{"compound": "Ni₃Fe", "space_group": "Fm3̄m", "method": "MACE-MPA-0 (machine-learned potential)", "volume [Å^3/atom]": 11.2, "expt.": "Ni3Fe (Pm-3m): volume = 11.14 Å³/atom (diffraction)"}
{"compound": "HfZrO4", "space_group": "P-4m2", "system": "+2% biaxial strain in the (001) plane", "method": "SevenNet-0+D3(BJ) (machine-learned potential)", "lowest optical phonon frequency at Γ (imaginary shown as negative) [cm^-1]": -31.55}
{"compound": "B1 HfC", "system": "+1.5% uniaxial strain parallel to [001]", "method": "SevenNet-l3i5 (machine-learned potential)", "remark": "without LO-TO splitting", "ω_max(Γ) [cm^-1]": 322}
{"compound": "TiNb₃", "space_group": "P2/m", "method": "PBE", "electronic DOS in a window of about ±0.2 eV centered on the Fermi energy [states/eV per atom]": 1.528}
{"compound": "MoSSe", "space_group": "P3̄m1", "method": "MACE-MPA-0+D3(BJ) (machine-learned potential)", "elastic stiffness coefficient c44 [GPa]": 9.93, "νH": 0.273}
{"compound": "Au₂In", "space_group": "P6₃/mmc", "method": "PW91", "electronic DOS in a window of about ±0.2 eV centered on the Fermi energy [states/eV per atom]": 0.283}
{"compound": "NiAl₂O₄ spinel", "method": "rigid-ion Morse (force field)", "shear modulus (VRH average) [GPa]": 82.76, "E_Hill [GPa]": 221.0, "elastic stiffness coefficient c11 [GPa]": 283.6, "elastic stiffness coefficient c12 [GPa]": 193.1, "elastic stiffness coefficient c44 [GPa]": 123.8}
{"compound": "NbMo", "space_group": "Pm3̄m", "method": "PBEsol", "elastic stiffness coefficient c44 [GPa]": 66.97, "νH": 0.332, "speed of sound (longitudinal, polycrystalline) [km/s]": 6.041, "transverse acoustic velocity vT in polycrystalline form [km/s]": 3.030, "elastic-constant Debye temperature TD [K]": 399.4, "directionally averaged bare plasma frequency [eV]": 8.218, "expt.": "Nb0.5Mo0.5 (alloy, bcc, Im-3m): Debye temperature = 380 K (calorimetric)"}